HSE06@PBE run on YGe2SbTe5 (P3m1), +2.4% uniaxial strain along [0001], other dimensions held finished: computed minimum direct band gap = 0.916 eV
mBJ run on Pb2SeTe (Pmc21), +3% biaxial strain in the (100) plane, other dimensions held finished: computed minimum direct band gap = 0.993 eV; vs experiment: unstrained PbSe0.5Te0.5 (alloy, Fm-3m): band gap = 0.3 eV (300 K, optical gap)
PBE0@PBE run on Be₂Zn₂STe₃ (Cm) finished: computed minimum direct band gap = 2.883 eV
DFT-LDA run on spinel CdAl2O4 (Fd-3m), +1.6% uniaxial strain along [001] finished: computed minimum direct band gap = 2.824 eV
HSE06@PBE run on ZrGeTe₄ (Cmc2₁) finished: computed minimum direct band gap = 0.787 eV
HSE06@PBE run on lithium thiogallate (P2₁) finished: computed minimum direct band gap = 3.526 eV; vs experiment: LiGaS2 (Pna21): band gap = 4.15 eV
HSE06@PBE run on InGaS₃ (C2/m) finished: computed minimum direct band gap = 1.798 eV; vs experiment: InGaS3 (P61): band gap = 2.73 eV (imaging spectroscopic ellipsometry)
HSE06@PBE run on SrBi₂O₄, sheet, -0.75% biaxial strain in its plane finished: computed minimum direct band gap = 4.255 eV
mBJ run on 51R-silicon carbide finished: computed minimum direct band gap = 4.090 eV; vs experiment: SiC (3C, F-43m): smallest direct gap = 5.8 eV (X5v-X1c critical point transition, assigned with band calculation, reflectivity)
HSE06@PBE run on lutetium tantalate (P4̄m2) finished: computed minimum direct band gap = 4.947 eV
DFT (PBE) run on SnSi2Ge3 (Cc), +0.75% biaxial strain in the (001) plane finished: computed minimum direct band gap = 0.228 eV
PBE0 run on HfSn3O8 (Pm), +1.6% uniaxial strain along [100] finished: computed minimum direct band gap = 4.709 eV